## Au$_{2}$Zr (I4/mmm, No. 139)
rSCAN results
density of states within about 0.2 eV of the Fermi level: 0.530 states/eV per atom
mean Fermi velocity: 2.515 10⁵ m/s

## ordered Hf$_{0.5}$Zr$_{0.5}$Se$_{1.5}$Te$_{0.5}$ (P3m1, No. 156)
rev-vdW-DF2 results
energy of formation: -1.23 eV/atom

## ordered WS$_{1.5}$Te$_{0.5}$ (Imm2, No. 44), +1.2% biaxial strain parallel to (010)
MACE-MPA-0+D3(BJ) (machine-learned potential) results
volume: 19.9 Å³/atom

## tausonite (TiSrO$_{3}$), uniaxial strain ε = +1% along [001]
r2SCAN+D3(BJ) results
lowest optical phonon at the zone centre (negative if imaginary): -131.9 cm⁻¹

## cubic perovskite TiBaO$_{3}$, uniaxial strain ε = -0.5% along [110]
GLLB-SC results
remark: doubtful
hole mass (harmonic mean over directions): 0.724 m_e

## α-Ti (P63/mmc), +1% uniaxial strain along [1-100]
DFT-LDA results
remark: without LO-TO splitting
top optical phonon: 203 cm-1

## 2H-AlP
PET-OMAD-S (machine-learned potential) results
elastic constant C44: 33.35 GPa
Poisson's ratio (Hill average): 0.290
Vickers hardness (empirical estimate): 6.077 GPa
longitudinal speed of sound in a polycrystal: 7.606 km/s
transverse speed of sound in a polycrystal: 4.139 km/s
elastic Debye temperature: 502.4 K
lab value: AlP (F-43m): Debye temperature 687 K (300 K); AlP (zincblende, F-43m): Knoop hardness 500 kgf/mm²

## Cu$_{5}$AgI$_{6}$ (Pm, No. 6)
PBE+D3+SOC results
mean electron mass: 0.16 m_e

## SnO (Fm$\bar{3}$m, No. 225)
GGA-PBEsol results
shear modulus (Hill average): 23.95 GPa
Young's modulus (Hill average): 66.84 GPa
Poisson's ratio (Hill average): 0.395
longitudinal speed of sound in a polycrystal: 4.447 km/s
transverse speed of sound in a polycrystal: 1.851 km/s
elastic Debye temperature: 247.4 K
lab value: SnO (P4/nmm): Debye temperature 229 K (for Sn, Mössbauer Debye temperature of Sn site, Mössbauer spectroscopy)

## GaTe (P63/mmc), on the lattice of GaSe
PBE+D3(BJ) results
bulk modulus: 70 GPa
lab value: GaTe (C2/m): bulk modulus 30 GPa (lattice constants under pressure)

## Al$_{2}$MoTi (P3m1, No. 156)
GGA-PBE results
density of states within about 0.4 eV of the Fermi level: 0.919 states/eV per atom

## Rh$_{2}$Ru$_{3}$ (C2/m, No. 12)
SevenNet-l3i5 (machine-learned potential) results
lowest optical phonon at the zone centre (negative if imaginary): 87.43 cm⁻¹

## HfSiC$_{2}$ (P6$_{3}$mc, No. 186)
GGA-PBEsol results
hole mass (harmonic mean over directions): 0.359 m_e
shear modulus (Hill average): 56.52 GPa
Young's modulus (Hill average): 152.8 GPa
elastic constant C11: 290.4 GPa
elastic constant C12: 99.24 GPa

## w-BN (P63mc)
HSE06@PBE results
computed smallest direct gap: 10.07 eV
lab value: BN (hexagonal (layered), P63/mmc): smallest direct gap 6.42 eV (film, 300 K, photocurrent excitation spectroscopy)

## FeSc$_{3}$Y$_{3}$Sb$_{2}$ (Amm2, No. 38)
BLYP results
remark: doubtful: it includes the strain energy of another functional's geometry
energy of formation: -0.57 eV/atom

## Sn$_{2}$GeC$_{5}$ (P3m1, No. 156)
GGA-PBEsol results
density: 6.118 g/cm³
mean distance to the nearest neighbour: 1.828 Å
lattice constant a: 3.255 Å
lattice constant c: 21.90 Å
mean distance from the C site to its 4 nearest neighbours: 1.952 Å

## ordered Cd$_{0.25}$Hg$_{0.25}$Zn$_{0.5}$S (P3m1, No. 156), -1% biaxial strain parallel to (0001)
r²SCAN results
volume: 22.3 Å³/atom

## Si$_{2}$CGe (P3m1, No. 156), uniaxial strain ε = -2.4% along [0001]
LAK results
volume: 15.4 Å³/atom

## KSbF$_{6}$ (P4$_{2}$/mcm, No. 132), at p = 5 GPa
WC results
volume: 14.9 Å³/atom

## Ba$_{3}$Si$_{4}$ (P4$_{2}$/mnm, No. 136), +1.5% biaxial strain parallel to (110)
PET-MAD-S 1.6+D3(BJ) (machine-learned potential) results
energy relative to the unstrained cell: 3.260 meV/atom
mean in-plane stress, positive in tension: 1.124 GPa

## AlSc$_{2}$YN$_{4}$ (P2/m, No. 10), uniaxial strain ε = -1.5% along [010]
GGA-PBEsol results
lattice constant a: 5.529 Å
lattice constant b: 3.133 Å
lattice constant c: 5.570 Å
density: 4.801 g/cm³
mean distance to the nearest neighbour: 2.192 Å
shortest distance from Sc to its first shell of neighbours: 2.179 Å

## ordered CdS$_{0.5}$Se$_{0.5}$ (P3m1, No. 156), at p = 1 GPa
GGA-PBEsol results
volume: 26.0 Å³/atom

## Pd$_{4}$WNb$_{3}$Si$_{4}$ (Pm, No. 6)
GGA-PBEsol results
computed band gap: 0.00 eV

## YF3 (Pnma)
GGA-PBE results
volume: 12.9 Å³/atom
lab value: volume 11.96 Å³/atom (diffraction)